As measured, Tb2O2S (P-3m1) has a formation enthalpy of -1763 kJ/mol, or -3.654 eV/atom (powder, average of compiled experimental values).
Q: What does SevenNet-l3i5 (machine-learned potential) give for Tb2O2S [I4/mmm]?
A: The enthalpy of formation is -3.07 eV atom⁻¹.